First-principles data

LaFeNi₈Ge₄ (Fmm2); GGA-PBE; net magnetic moment 0.16 μB per atom
Cr4Co2B (Fd-3m); GGA-PBE; net magnetic moment 0.20 μB per atom
Mn₃Co₃Pt₂ (P4mm), +1% biaxial strain in the (001) plane; r²SCAN (remark: not the ground state); net magnetic moment 2.27 μB per atom
CoRu (Pmm2); GGA-PBE; net magnetic moment 0.24 μB per atom
Ba₄Cr₃SnO₁₂ (C2/m); PBE+U; net magnetic moment 0.10 μB per atom
CoCu₃ (R-3m), -3% biaxial strain in the (11-20) plane; WC; net magnetic moment 0.35 μB per atom
Fe₃PtNi₂ (C2/m), +3% biaxial strain in the (001) plane, other dimensions held; revPBE; net magnetic moment 1.70 μB per atom
MnRuCo₂Pb₂ (P-3m1), +1.5% uniaxial strain along [1-100], other dimensions held; GGA-PBEsol; net magnetic moment 0.93 μB per atom
Cs₂NaCoF₆ (R-3m), -0.5% biaxial strain in the (0001) plane; GGA-PBE; net magnetic moment 0.11 μB per atom
VSSe, ultrathin sheet; DFT-LDA (remark: doubtful); net magnetic moment 0.04 μB per atom
La₂CoNi₇Zn₂ (P-6m2), +3% biaxial strain in the (0001) plane; GGA-PBE; net magnetic moment 0.18 μB per atom
Mg2FeOF4 (Cmcm); PBE+U; net magnetic moment 0.50 μB per atom
rutile FeF₂ (P4₂/mnm), -1% biaxial strain in the (001) plane; WC; net magnetic moment 0.00 μB per atom [measured: FeF2 (amorphous): saturation moment per atom = 1.3 μB (film, approximate; saturated at high field, below 21 K, magnetization)]
MnNi2O3 (Immm); PBE+U; net magnetic moment 0.00 μB per atom
TiReSe₄ (P-6m2), at 2 GPa; DFT-LDA; net magnetic moment 0.00 μB per atom
FeVO₄ (Cmmm); GGA-PBE; net magnetic moment 0.26 μB per atom
NdLaBr₄, ultrathin sheet, +6% biaxial strain in its plane; HSE; net magnetic moment 0.72 μB per atom
FeCoNi (I4mm), at 4 GPa; GGA-PBE; net magnetic moment 1.62 μB per atom [measured: Fe0.333Co0.333Ni0.333 (alloy, Fm-3m) at ambient pressure: saturation moment per atom = 1.702 μB (5 K, SQUID magnetometry)]
MgCoO₂ (Pmc2₁), -2.25% biaxial strain in the (001) plane; revPBE; net magnetic moment 0.00 μB per atom
Fe₂Co₃Pd₃ (P-4m2), on the lattice of Fe2Co3Ni3; GGA-PBE; net magnetic moment 1.44 μB per atom
Cr₄AlSnC₂ (P-6m2), +1.2% biaxial strain in the (0001) plane; PBE+D2; net magnetic moment 0.32 μB per atom
Mn3TeO6 (R-3), +2% biaxial strain in the (0001) plane; LDA+U (remark: not the ground state); net magnetic moment 1.50 μB per atom
HfV₂IrO₈ (C2/m); GGA-PBE; net magnetic moment 0.08 μB per atom
Ni₅In₂As (Pbam); GGA-PBE; net magnetic moment 0.00 μB per atom